{"compound": "Sr2CuO4", "space_group": "I4/mmm", "system": "(001) surface, 6.1 Å film", "method": "DFT (r2SCAN)", "mean nearest-neighbour (NN) spacing [Å]": 2.113, "vertical distance between the film's topmost and bottommost nuclei [Å]": 3.850, "minimum interatomic distance [Å]": 1.925}
{"compound": "WMo3SeTe7", "space_group": "Pm", "system": "sheet, 2 layers", "method": "PBE+D3(BJ)", "cleavage energy Ecl [J/m²]": 0.59}
{"compound": "CdZnTe2", "space_group": "P3m1", "method": "PBE0", "computed largest gap near EF [eV]": 2.160, "computed energy gap between occupied and unoccupied states [eV]": 2.160}
{"compound": "AlGa₅N₆", "space_group": "P31m, No. 157", "system": "(101̄0) surface plane, 14.4 Å thick layer", "method": "PET-MAD-S 1.6 (machine-learned potential)", "surface energy [J/m²]": 1.91}
{"compound": "Mg₅ZnO₆", "space_group": "P31m, No. 157", "system": "(101̄0) surface plane, 5.0 Å thick layer", "method": "DFT (PBE)", "ionisation energy [eV]": 5.27}
{"compound": "Pb3ZrTi2O9", "space_group": "P4mm", "system": "Ga substituting for Pb (site 2 of 3), 1 in 6", "method": "DFT (PBE)", "remark": "doubtful", "M_tot per cell [Bohr magnetons]": 0.376, "max. atomic spin moment ms [Bohr magnetons]": 0.144}
{"compound": "Bi₂Sb₂S₃Te₃", "space_group": "Cm, No. 8", "method": "PET-OMAD-S+D3(BJ) (machine-learned potential)", "V/N [A^3/atom]": 26.7}
{"compound": "ZrO2", "space_group": "P42/nmc", "system": "(100) surface, 16.3 Å film", "method": "DFT (r2SCAN)", "E_vac − E_CBM [eV]": 1.92, "experiment": "ZrO2 (phase not stated): electron affinity 2.4 eV"}
{"compound": "Ru₂Ir", "system": "(0001) thin film, approximately 13 Å thick, {111} in cubic notation", "method": "DFT (PBEsol)", "electron work function [eV]": 5.30}
{"compound": "Hf3N4", "space_group": "I-43d", "method": "PET-OMat-S (machine-learned potential)", "formation enthalpy [eV per atom]": -1.56}
{"compound": "TiSi", "space_group": "Cmmm, No. 65", "system": "(100) surface plane, 14.5 Å thick layer", "method": "DFT (PBE)", "remark": "doubtful: the k-mesh, or the interpolation on it, may be too coarse", "D(E) averaged from about 0.2 eV below to about 0.2 eV above EF [states/eV per atom]": 0.706}
{"compound": "W₃GeSi₅", "space_group": "Imm2, No. 44", "method": "DFT (PBE)", "lattice parameter a [Å]": 3.250, "b-axis length [Å]": 9.752, "unit-cell parameter c [Å]": 7.931}
{"compound": "IrPd2NiGe2", "space_group": "P-4m2", "system": "(001) surface, 19.1 Å film", "method": "optB88-vdW", "electron work function [eV]": 4.82}
{"compound": "ordered W₀.₅Mo₀.₅Te₂", "space_group": "C2/m, No. 12", "system": "2D form, 1L", "method": "optB88-vdW", "E_vac − E_CBM [eV]": 3.89}
{"compound": "TaNbV₂O₁₀", "space_group": "Pm, No. 6", "method": "LAK", "remark": "doubtful", "orientationally averaged effective hole mass (harmonic average) [m₀]": 3.487}
{"compound": "WGeSi", "space_group": "I4mm, No. 107", "system": "neutral Ge_W defect, 27-atom cell, chemical potentials of the pure elements", "method": "DFT (PBEsol)", "ΔEf [eV]": 3.97}
{"compound": "spinel CdCr₂Se₄", "method": "DFT (LDA)", "max. atomic spin moment ms [Bohr magnetons]": 2.787}
{"compound": "AuCu₄Al₅", "space_group": "Cm, No. 8", "system": "(010) surface plane, 4.1 Å thick layer", "method": "DFT (PBEsol)", "electron work function [eV]": 4.67}
{"compound": "InAl2P2As", "space_group": "P3m1", "system": "Te substituting for As, 1 in 9", "method": "DFT (PBEsol)", "remark": "doubtful", "ΔE_sub [eV]": 0.88}
{"compound": "IrPtCoAl₃", "space_group": "P4mm, No. 99", "system": "(110) surface plane, 4.1 Å thick layer", "method": "DFT (PBE)", "computed bandgap energy [eV]": 0.00}
{"compound": "Co₄HfZrSi₄", "space_group": "Cmmm, No. 65", "method": "WC", "formation enthalpy [eV per atom]": -0.83}
{"compound": "SnO2", "space_group": "I-42d", "system": "neutral H interstitial, 24-atom cell, O-rich", "method": "DFT (r2SCAN)", "ΔEf [eV]": 0.33}
{"compound": "NbC", "system": "(001) thin film, ≈9 Å thick, Nb → Hf substitution at the outermost Nb sites", "method": "DFT (PBEsol)", "mean nearest-neighbour (NN) spacing [Å]": 2.204, "separation of the outermost nuclei along the surface normal [Å]": 6.806, "distance from a substituted site to the nearest host atom in the film [Å]": 2.187}
{"compound": "In₄GaP₄As", "space_group": "Cm, No. 8", "system": "(010) surface plane, 8.2 Å thick layer", "method": "DFT (PBEsol)", "ionisation energy [eV]": 5.19}
{"compound": "RhCo", "space_group": "P6̄m2, No. 187", "method": "RPBE", "D(E) averaged from about 0.2 eV below to about 0.2 eV above EF [states/eV per atom]": 1.070, "average vF [10⁵ m/s]": 3.655, "spin polarization around the Fermi energy [%]": -27.82, "max. atomic spin moment ms [Bohr magnetons]": 1.971}
{"compound": "delta-TaNi₃", "system": "Hf_Ta defect, 1 out of 8", "method": "DFT (r2SCAN)", "remark": "doubtful: it includes the strain energy of another functional's geometry", "ΔE_sub [eV]": -0.36}
{"compound": "Ti3CN2", "space_group": "Cmmm", "system": "(010) surface, 19.1 Å film", "method": "rev-vdW-DF2", "D(E) averaged from about 0.2 eV below to about 0.2 eV above EF [states/eV per atom]": 0.355}
{"compound": "diamond cubic Si", "method": "SCC-DFTB (tight binding)", "computed largest gap near EF [eV]": 1.267, "computed energy gap between occupied and unoccupied states [eV]": 1.267, "experiment": "band gap 1.17 eV (diamond)"}
{"compound": "Sc₂TiSiO₇", "space_group": "Cm, No. 8", "method": "DFT (PBE)", "static εr": 12.7}
{"compound": "BiSbS₃", "space_group": "C2/m, No. 12", "system": "2D form, 2L", "method": "PBE+D3(BJ)", "ionisation energy [eV]": 5.76}
{"compound": "W2CoB2", "space_group": "Immm", "method": "DFT (PBEsol)", "V/N [A^3/atom]": 10.1, "experiment": "volume 10.26 Å³/atom (diffraction)"}
{"compound": "rock-salt TiN", "system": "(001) surface plane, 6.4 Å thick layer", "method": "LDA (VWN)", "remark": "doubtful: it includes the strain energy of another functional's geometry", "surface energy [J/m²]": 1.77}